When tetragonal Ni8Si in I4/mmm is calculated with GGA-PBEsol, the density of states within about 0.2 eV of the Fermi level is 1.232 states/eV per atom, the spin polarisation near the Fermi level is -45.27 %, the shear modulus (Hill average) is 96.91 GPa, the Young's modulus (Hill average) is 255.7 GPa, the elastic constant C11 is 403.4 GPa and the elastic constant C12 is 108.7 GPa.
We ran PBE+U on orthorhombic Al3NiCaO7 in Cmme and found that its volume is 12.6 Å³ per atom.
We ran GGA-PBEsol on Heusler FeCo2Si (+5.4% shear strain between [001] and [110]) and found that its mean Fermi velocity is 2.102 10⁵ m/s, its spin polarisation near the Fermi level is -69.39 %, its largest spin moment on one atom is 2.664 μB, its energy relative to the unstrained cell is 14.31 meV/atom and its shear stress is 7.814 GPa. Experimentally, unstrained FeCo2Si (L2_1 full Heusler, Fm-3m) has an ordered moment of 2.6 μB (for Fe, 300 K, XMCD at L2).
When cubic Os2Y in Fd-3m is calculated with r²SCAN, the density of states within about 0.2 eV of the Fermi level is 0.988 states/eV per atom.
When monoclinic SnNaF2Cl in P2_1/m is calculated with PET-MAD-S 1.6 (machine-learned potential), the bulk modulus is 28 GPa.
We ran GGA-PBEsol on tetragonal InAg4Ba2Si3 in P-4m2 and found that its volume is 22.2 Å³ per atom.
We ran r²SCAN on monoclinic ordered Hf0.5Zr0.5Ag4 in C2/m (+1.2% uniaxial strain along [100]) and found that its lattice constant a is 5.177 Å, its lattice constant b is 14.59 Å, its lattice constant c is 5.136 Å, its density is 10.40 g/cm³, its mean distance to the nearest neighbour is 2.882 Å and its shortest distance from Zr to its first shell of neighbours is 2.915 Å.
When rhombohedral PtCoW2Nb4 in R-3m is calculated with r²SCAN+rVV10, the density of states within about 0.2 eV of the Fermi level is 0.822 states/eV per atom, the spin polarisation near the Fermi level is -6.38 % and the largest spin moment on one atom is 1.724 μB.
When monoclinic VNb3Se10 in Pm is calculated with PET-MAD-S 1.6+D3(BJ) (machine-learned potential), the volume is 26.6 Å³ per atom.
When orthorhombic InCo6Mn5 in Cmmm is calculated with GGA-PBEsol, the density is 8.856 g/cm³, the mean distance to the nearest neighbour is 2.408 Å, the lattice constant a is 4.015 Å, the lattice constant b is 12.06 Å, the lattice constant c is 5.753 Å and the mean distance from the In site to its 8 nearest neighbours is 2.559 Å.
We ran LDA on Ge10SiC in Cm (at 4 GPa) and found that its density of states within about 0.4 eV of the Fermi level is 0.089 states/eV per atom.
When SmFe2C2 in I4/mmm is calculated with GGA-PBEsol, the lattice constant a is 3.417 Å, the lattice constant c is 9.874 Å, the density is 8.241 g/cm³, the mean distance to the nearest neighbour is 2.105 Å, the shortest distance from Fe to its first shell of neighbours is 1.902 Å and the longest distance from Fe to its first shell of neighbours is 1.902 Å.
When tetragonal Ga2Nb2Fe in P4/mbm is calculated with r²SCAN, the density of states within about 0.2 eV of the Fermi level is 0.446 states/eV per atom, the spin polarisation near the Fermi level is -3.27 % and the largest spin moment on one atom is 2.857 μB.
We ran r²SCAN on triclinic MnCuPO5 in P-1 and found that its hole mass (harmonic mean over directions) is 1.775 m_e and its largest spin moment on one atom is 3.711 μB.
When orthorhombic PtV5C2 in Immm is calculated with PET-MAD-S 1.6 (machine-learned potential), the volume is 11.4 Å³ per atom.
We ran PET-OMat-S (machine-learned potential) on orthorhombic ZnHf3O in Cmcm (remark: without LO-TO splitting) and found that its highest zone-center phonon is 414 cm⁻¹.